Formula  Space group  Functional  Remark  Computed band gap [eV]  lab value
SnSeS  Imma  PW91  doubtful: the cells may differ in a second way, such as a distortion that only some of them made, so their differences needn't come from the stated change  0.40  SnSeS (alloy, P-3m1): band gap = 1.59 eV (nanostructure, diffuse reflectance)
Cs2PbCdCl6  P4/mmm  r²SCAN  -  1.67  -